Simulation summary

| formula | symmetry | theory | V/N [Å3/atom] | experiment |
|---|---|---|---|---|
| Nb3SBr7 | No. 156 | r2SCAN+rVV10 | 25.2 | - |
| Ca2CuZn2P3 | No. 194 | DFT-PBE | 19.1 | volume 19.04 Å³/atom (diffraction) |